Simulation summary

DFT (PBE) gives NaLi2Bi3S6 in C2/m (+3% biaxial strain in the (010) plane, other dimensions held) (remark: without LO-TO splitting) a highest phonon wavenumber at q = 0 (without LO–TO splitting) of 244 cm^-1.
PET-OMat-S (machine-learned potential) predicts that ScIn3O6 in R3 (remark: without LO-TO splitting) has a highest phonon wavenumber at q = 0 (without LO–TO splitting) of 582 cm^-1.
PBE+D3 predicts that Al2AsP in P3m1 (+3% biaxial strain in the (10-10) plane) (remark: without LO-TO splitting) has a highest phonon wavenumber at q = 0 (without LO–TO splitting) of 398 cm^-1.
SevenNet-0 (machine-learned potential) predicts that NbSiC2 in P6_3mc (remark: without LO-TO splitting) has a highest phonon wavenumber at q = 0 (without LO–TO splitting) of 790 cm^-1.
DFT (PBEsol) gives Be in P6_3/mmc (remark: without LO-TO splitting) a highest phonon wavenumber at q = 0 (without LO–TO splitting) of 705 cm^-1.
DFT (PBEsol) predicts that GaAlNP in P3m1 (+3% uniaxial strain along [0001]) (remark: without LO-TO splitting) has a highest phonon wavenumber at q = 0 (without LO–TO splitting) of 514 cm^-1.
MACE-MPA-0 (machine-learned potential) predicts that Zr2NbAl9 in C2/m (remark: without LO-TO splitting) has a highest phonon wavenumber at q = 0 (without LO–TO splitting) of 377 cm^-1.
Experimentally, GaAs (F-43m) has a highest zone-centre phonon of 269 cm⁻¹ (far-infrared ellipsometry). GFN1-xTB (tight binding) gives rock-salt GaAs in Fm-3m (remark: without LO-TO splitting) a highest phonon wavenumber at q = 0 (without LO–TO splitting) of 105 cm^-1.
PBE+D3 predicts that CdI2-type MgI2 (remark: doubtful; without LO-TO splitting) has a highest phonon wavenumber at q = 0 (without LO–TO splitting) of 259 cm^-1.
As measured, SrTiO3 (Pm-3m) has a highest zone-centre phonon of 546 cm⁻¹ (cubic perovskite, earlier experimental reports). DFT (PBEsol) predicts that cubic perovskite SrTiO3 (remark: without LO-TO splitting) has a highest phonon wavenumber at q = 0 (without LO–TO splitting) of 534 cm^-1.
MACE-MPA-0 (machine-learned potential) predicts that La2YAlO6 in P3m1 (remark: without LO-TO splitting) has a highest phonon wavenumber at q = 0 (without LO–TO splitting) of 692 cm^-1.
SevenNet-0 (machine-learned potential) predicts that CoIrPt2CuAl5 in Pm (remark: without LO-TO splitting) has a highest phonon wavenumber at q = 0 (without LO–TO splitting) of 367 cm^-1.
PET-OMAD-S (machine-learned potential) predicts that ordered HgTe0.5S0.5 in P-4m2 (remark: without LO-TO splitting) has a highest phonon wavenumber at q = 0 (without LO–TO splitting) of 208 cm^-1.
PET-OMat-S+D3(BJ) (machine-learned potential) gives In6S2Se3Te4 in Cm (remark: without LO-TO splitting) a highest phonon wavenumber at q = 0 (without LO–TO splitting) of 330 cm^-1.
DFT (PBE) predicts that ordered AlAs0.5Sb0.5 in R3m (remark: without LO-TO splitting) has a highest phonon wavenumber at q = 0 (without LO–TO splitting) of 349 cm^-1.
In the lab, GaSb (F-43m) shows a highest zone-centre phonon of 226 cm⁻¹ (by Raman scattering, on a bulk sample). DFT (PBEsol) gives zinc-blende GaSb in F-43m (-2% biaxial strain in the (001) plane) (remark: without LO-TO splitting) a highest phonon wavenumber at q = 0 (without LO–TO splitting) of 231 cm^-1.
DFT (PBE) gives Tl3AsSe2S in Cm (remark: without LO-TO splitting) a highest phonon wavenumber at q = 0 (without LO–TO splitting) of 326 cm^-1.
PET-OMAD-S (machine-learned potential) predicts that Be2Hf2AlSb in P-6m2 (remark: without LO-TO splitting) has a highest phonon wavenumber at q = 0 (without LO–TO splitting) of 609 cm^-1.
DFT (PBE) gives AuInAl in F-43m (remark: without LO-TO splitting) a highest phonon wavenumber at q = 0 (without LO–TO splitting) of 179 cm^-1.
Experimentally, unstrained FeSi (cubic B20, P213) has a highest zone-centre phonon of 436 cm⁻¹ (Raman scattering). CHGNet 0.3.0 (machine-learned potential) predicts that ε-FeSi in P213 (+1.6% uniaxial strain along [001]) (remark: without LO-TO splitting) has a highest phonon wavenumber at q = 0 (without LO–TO splitting) of 246 cm^-1.
PET-OMat-S (machine-learned potential) predicts that V2WHfN4 in P3m1 (remark: without LO-TO splitting) has a highest phonon wavenumber at q = 0 (without LO–TO splitting) of 640 cm^-1.
PBE+D3(BJ) predicts that AlB2N3 in P6_3/mmc (at 1.5 GPa) (remark: without LO-TO splitting) has a highest phonon wavenumber at q = 0 (without LO–TO splitting) of 1428 cm^-1.
DFT (PBEsol) predicts that Ga2S2Se in Imm2 (+2.4% biaxial strain in the (100) plane) (remark: without LO-TO splitting) has a highest phonon wavenumber at q = 0 (without LO–TO splitting) of 326 cm^-1.
DFT (PBEsol) gives a 2D sheet of PtS2 (remark: without LO-TO splitting) a highest phonon wavenumber at q = 0 (without LO–TO splitting) of 335 cm^-1.
DFT (PBEsol) gives LaBiIn2O6 in R32 (remark: without LO-TO splitting) a highest phonon wavenumber at q = 0 (without LO–TO splitting) of 622 cm^-1.
PET-OMAD-S (machine-learned potential) gives Hf3Ge3N8 in R-3m (remark: without LO-TO splitting) a highest phonon wavenumber at q = 0 (without LO–TO splitting) of 786 cm^-1.
PET-OMAD-S (machine-learned potential) predicts that ZnAl2 in P-3m1 (-2% biaxial strain in the (0001) plane) (remark: without LO-TO splitting) has a highest phonon wavenumber at q = 0 (without LO–TO splitting) of 272 cm^-1.
PET-OMAD-S (machine-learned potential) gives Hf2Sn2S7Te in Cm (remark: without LO-TO splitting) a highest phonon wavenumber at q = 0 (without LO–TO splitting) of 316 cm^-1.
PET-OMat-S (machine-learned potential) gives PtFe in Pm-3m (remark: not the ground state; without LO-TO splitting) a highest phonon wavenumber at q = 0 (without LO–TO splitting) of 175 cm^-1.
DFT (PBEsol) predicts that YAlPAs in R3m (on the lattice of InAlPAs) (remark: without LO-TO splitting) has a highest phonon wavenumber at q = 0 (without LO–TO splitting) of 447 cm^-1.
BLYP gives a sheet of Bi2Te3 (remark: without LO-TO splitting) a highest phonon wavenumber at q = 0 (without LO–TO splitting) of 130 cm^-1.
MACE-MPA-0 (machine-learned potential) predicts that MgIn2SiO6 in I4/m (remark: without LO-TO splitting) has a highest phonon wavenumber at q = 0 (without LO–TO splitting) of 873 cm^-1.